DFT results

* Ba4TiAs4 (space group P-43n): the study of doping limits (r2SCAN+rVV10, against HSE06's band edges) n-type pinning energy below the CBM -0.04 eV, EF − EV at the p-type doping limit -0.02 eV
* Sr3PbNiO6 (space group R-3c), (11-20) surface: DFT (r2SCAN) specific surface energy 0.97 J m⁻²
* defect chalcopyrite CdAl2Se4: QSGW with the vertex bandgap Eg (QSGW + vertex) 3.81 eV, Eg^dir (QSGW + vertex) 3.81 eV; vs experimental value: band gap = 3.08 eV (13 K, optical energy gap)
* In7V8WO28 (space group C2): DFT (r2SCAN) (remark: the magnetic order is undecided) max. atomic moment 1.00 Bohr magnetons, Js 0.22 T, magnitude of the spin polarization at the Fermi level 100 %, E(lowest non-FM order) − E(FM) 2 meV per magnetic atom
* Ag2BeGeSe4 (space group I-4): r2SCAN+rVV10 enthalpy of formation -0.40 eV per atom
* CdCN2 (space group R-3m): hybrid DFT (HSE06) calculated E_gap 3.64 eV
* β-Ca3Al2N4: r2SCAN+rVV10 mean atomic volume 13.2 Å³/atom; vs experimental value: volume = 13.42 Å³/atom (293 K, diffraction)
* Sc2TiN3 (space group C2/m), element: Ti: r2SCAN, harmonic r2SCAN wavenumber of the lowest Γ-point optical phonon (negative when imaginary) 209 cm⁻¹, largest vibrational wavenumber at the Brillouin-zone centre (r2SCAN, LO shift omitted) 650 cm⁻¹, lowest phonon frequency at cell-doubling wave vectors from r2SCAN (negative values denote imaginary modes) 149 cm⁻¹, wavenumber of the largest imaginary mode at the r²SCAN level (written as negative, 0 if absent) 0 cm⁻¹, ω_max (r2SCAN) 651 cm⁻¹, mean vibrational frequency from the r²SCAN functional 393 cm⁻¹
* Mg4TeSe3 (space group P-43m): r2SCAN+rVV10 mean atomic volume 27.7 Å³/atom
* Co8Pt (space group I4/mmm), (301) surface plane: r2SCAN+rVV10 E_vac − EF 5.12 eV
* MgC20N2F28 (space group P-1), Li_{Mg} center: the study of a defect (r2SCAN+rVV10, against HSE06's band edges) ΔEf of the defect at midgap under optimal growth conditions for its formation -1.86 eV
* In2Ta2NbSe6 (space group R32), (0001) surface: PET-MAD E_ads(H2, molecular) (MLIP energies and geometries) -0.11 eV
* TaCu3 (space group P4/mmm): DFT (r2SCAN) modulus of rigidity (G) 48 GPa, tensile modulus 133 GPa
* La3ScO6 (space group R-3): the study of doping limits (r2SCAN, against HSE06's band edges) n-type pinning energy below the CBM 0.26 eV, EF − EV at the p-type doping limit 0.89 eV
* Cu3VTe4 (space group P-43m): r2SCANh calculated E_gap 1.25 eV
* TiFe5 (space group Cmmm): DFT (r2SCAN) max. atomic moment 2.63 Bohr magnetons, Js 1.67 T, magnitude of the spin polarization at the Fermi level 47 %
* Sc2N (space group P-3m1), (0001) surface plane: DFT (r2SCAN) specific surface energy 1.34 J m⁻²
* Ca4NF5 (space group P2/m): an estimate of Ce³⁺'s light (PBEsol ΔSCF and a learned potential's force constants) estimated Stokes shift for trivalent cerium 0.34 eV, estimated spectral width of each of the two luminescence bands of trivalent cerium at 300 K 238 meV
* Sm3NS3 (space group Pnma), interstitial Zn: the study of a defect in HSE06 (with r2SCAN's lattice and size correction) (remark: 4f levels left out) depth of the defect donor level from the conduction band edge (HSE06 hybrid functional) 0.18 eV, min(ET − EV, EC − ET) for the deepest defect level in HSE06 0.18 eV
* La3AuO (space group Pnma): DFT (r2SCAN) mean atomic volume 25.5 Å³/atom
* Fe3Ir (space group P63/mmc): DFT (r2SCAN) modulus of rigidity (G) 76 GPa, tensile modulus 201 GPa
* FePd6Au (space group P4/mmm), (100) surface: DFT (r2SCAN) specific surface energy 1.69 J m⁻²
* stibioclaudetite (SbAsO3) (space group P21/c): r2SCAN+rVV10 (remark: without LO-TO splitting) maximum zone-center phonon frequency (no LO-TO splitting) 807 cm⁻¹
* Pt2SnTe3 (space group P-3m1): r2SCAN+rVV10 density 10.03 g/cm^3, energy relative to the most stable decomposition products 77 meV/atom, E_coh per atom 4.30 eV per atom, DOS at EF 0.40 per eV per atom
* MgCdSeS (space group P3m1): DFT (r2SCAN) enthalpy of formation -1.17 eV per atom
* Li3LaP2 (space group P-3m1), (0001) surface plane: DFT (r2SCAN) specific surface energy 0.63 J m⁻²
* Ho2In (space group P63/mmc), (10-10) surface: DFT (r2SCAN) E_vac − EF 3.22 eV
* pseudobrookite-type CoTi2O5, (023) surface plane: the study of adsorption in HSE06+D4 (starting from r2SCAN's structures) adsorption energy E_ads of H2O calculated using HSE06 with the D4 dispersion correction -0.71 eV, adsorption energy E_ads of NH3 calculated using HSE06 with the D4 dispersion correction -1.01 eV, ΔEad(H2O) − ΔEad(NH3) from D4-corrected HSE06 0.30 eV
* Al16BAs15S48 (space group Cm): hybrid DFT (HSE06) calculated E_gap 1.92 eV
* SrAs2S4 (space group P1): r2SCAN+rVV10 compression modulus 25 GPa
* NaNi(SO4)F (space group C2/c): r2SCAN+U compression modulus 75 GPa
* Sr5B4TeO14 (space group P4/mnc): DFT (r2SCAN) self-trapped electron level depth 2.99 eV, self-trapping energy EST for electrons 1.35 eV, depth of the small electron polaron state localised on boron 0.00 eV